{"formula": "RuV₂NbO₈ (ruthenium vanadium niobium oxide)", "sg": "C2/m, no. 12", "xc": "PBE", "density [g/cm³]": 5.524, "mean distance to the nearest neighbour [Å]": 1.945, "lattice constant a [Å]": 9.416, "lattice constant b [Å]": 5.714, "lattice constant c [Å]": 4.737, "β of the conventional cell [°]": 90.83}
{"formula": "Ga₂AlSb₃ (gallium aluminum antimonide)", "sg": "I4̄m2, no. 119", "case": "shear strain of +1.5% between the [110] and [001] directions", "xc": "PBE", "energy relative to the unstrained cell [meV/atom]": 0.759, "shear stress [GPa]": 0.538}
{"formula": "fcc titanium", "xc": "GFN1-xTB (tight binding)", "bulk modulus [GPa]": 153, "measured": "Ti (P63/mmc): bulk modulus = 107.3 GPa (300 K)"}
{"formula": "B1 lanthanum monophosphide", "case": "+1.5% biaxial strain parallel to (001)", "xc": "PBE+D3(BJ)", "volume [Å³/atom]": 27.7, "measured": "unstrained LaP (Fm-3m): volume = 27.18 Å³/atom (diffraction)"}
{"formula": "Sn3CdMgSe5", "sg": "Cm", "xc": "PET-MAD-S 1.6 (machine-learned potential)", "bulk modulus [GPa]": 43}
{"formula": "BrClLiNa", "sg": "R3m, no. 160", "case": "+3% biaxial strain parallel to (0001)", "xc": "PBEsol", "energy relative to the unstrained cell [meV/atom]": 4.975, "mean in-plane stress, positive in tension [GPa]": 1.362}
{"formula": "Hf8O13", "sg": "R-3", "xc": "PBE", "theoretical band gap [eV]": 0.96}
{"formula": "MgCd₃Cu₂O₆ (magnesium cadmium copper oxide)", "sg": "P3m1, no. 156", "case": "+1.6% biaxial strain parallel to (0001)", "xc": "PET-OMat-S (machine-learned potential)", "volume [Å³/atom]": 14.2}
{"formula": "NaAgNb2O6", "sg": "R3", "xc": "PBEsol", "volume [Å³/atom]": 12.0}
{"formula": "Ga₃InSe₃Te", "sg": "P3m1, no. 156", "case": "at 6 GPa", "xc": "HSE06+D3(BJ)", "theoretical smallest direct gap [eV]": 0.685}
{"formula": "Sn₃Si (tin silicide)", "sg": "P6₃mc, no. 186", "xc": "r2SCAN", "remark": "without LO-TO splitting", "highest zone-center phonon [cm-1]": 333}
{"formula": "tetrataenite (FeNi)", "case": "+1.6% [001] uniaxial strain, lateral dimensions fixed", "xc": "PBEsol", "mean distance to the nearest neighbour [Å]": 2.467, "shortest distance from Fe to its first shell of neighbours [Å]": 2.467, "longest distance from Fe to its first shell of neighbours [Å]": 2.503}
{"formula": "intermetallic TiCo", "sg": "Pm3̄m, no. 221", "case": "at 12 GPa", "xc": "PBEsol", "remark": "doubtful", "magnetic moment [μB/atom]": 0.27}
{"formula": "HgIn₂S₄ (mercury thioindate)", "sg": "I4̄, no. 82", "xc": "PET-OMat-S (machine-learned potential)", "volume [Å³/atom]": 27.2, "measured": "HgIn2S4 (Fd-3m): volume = 22.57 Å³/atom (diffraction)"}
{"formula": "La2FeAlO6", "sg": "P4/mmm", "xc": "WC", "remark": "doubtful", "largest spin moment on one atom [μB]": 2.228}
{"formula": "Pb2Si3C4Ge", "sg": "P3m1", "xc": "rev-vdW-DF2", "volume [Å³/atom]": 15.1}
{"formula": "MoTi₃V₂N₆ (molybdenum titanium vanadium nitride)", "sg": "Pmm2, no. 25", "xc": "LDA", "volume [Å³/atom]": 9.0}
{"formula": "Al₃As₈B₅", "sg": "Pm, no. 6", "xc": "r2SCAN", "remark": "doubtful: it includes the strain energy of another functional's geometry", "formation energy [eV/atom]": 0.14}
{"formula": "cubic strontium titanium trioxide", "case": "under uniaxial strain of +2% in the [110] direction", "xc": "PBEsol", "remark": "without LO-TO splitting", "highest zone-center phonon [cm-1]": 534, "measured": "unstrained SrTiO3 (cubic perovskite, Pm-3m): highest zone-centre phonon = 546 cm⁻¹ (earlier experimental reports)"}
{"formula": "CsTlI₂ (cesium thallium iodide)", "sg": "P3̄m1, no. 164", "xc": "SCAN", "volume [Å³/atom]": 50.1}
{"formula": "AsO₁₀PSb₂", "sg": "C2, no. 5", "case": "under uniaxial strain of +0.75% in the [001] direction", "xc": "PBE", "theoretical band gap [eV]": 2.06}
{"formula": "LaYSc2O6", "sg": "P4/mmm", "xc": "PBEsol", "electron effective mass [m_e]": 0.58}
{"formula": "Al₂PSbZr₄", "sg": "Pm, no. 6", "case": "+3% biaxial strain parallel to (001)", "xc": "PBEsol", "longest distance from P to its first shell of neighbours [Å]": 3.007, "strain normal to the (001) plane [%]": -2.944}
{"formula": "HfWO₄ (hafnium tungsten oxide)", "sg": "Pc, no. 7", "case": "+1% biaxial strain parallel to (001)", "xc": "PBE", "lattice constant a [Å]": 5.112, "lattice constant b [Å]": 5.120, "lattice constant c [Å]": 5.283, "density [g/cm³]": 10.49, "mean distance to the nearest neighbour [Å]": 2.065, "shortest distance from W to its first shell of neighbours [Å]": 1.992}